At the HSE06@PBE level, Bi₂LiNaO₆ (R3, No. 146) shows a computed VBM–CBM gap of 2.63 eV.
At the LDA (VWN) level, NiAs-type chromium(II) telluride ([1-100], [0001] shear strain component = +3.6%) shows a computed VBM–CBM gap of 0.00 eV. Experimentally, unstrained CrTe (B8_1 (NiAs type), P63/mmc) has a band gap of 0 eV (metallic, no gap).
According to HSE06@PBE, AlSbO4 (P-421m) has a computed VBM–CBM gap of 4.12 eV.
According to GGA-PBEsol, rock-salt zirconium(III) nitride (+2% biaxial strain in (001), no Poisson relaxation) has a computed VBM–CBM gap of 0.00 eV. Experiment gives unstrained ZrN (Fm-3m) a band gap of 0 eV (a metal, no gap).
According to DFT-LDA, NaRb3H4 (Pmmm) has a computed VBM–CBM gap of 1.92 eV.
According to PW91, Cd₃Te₄Zn (P3m1, No. 156) has a computed VBM–CBM gap of 0.59 eV.
According to HSE, hexagonal tungsten silicide has a computed VBM–CBM gap of 0.42 eV. Measurements on WSi2 (hexagonal, P6222) find a band gap of 0.4 eV (film, thermal gap from intrinsic region above 800 K, metastable phase, sheet resistivity vs temperature).
At the HSE06@PBE level, zirconium(IV) silicate (P2, No. 3) shows a computed VBM–CBM gap of 6.61 eV. As measured, ZrSiO4 (amorphous) has a band gap of 6.0 eV.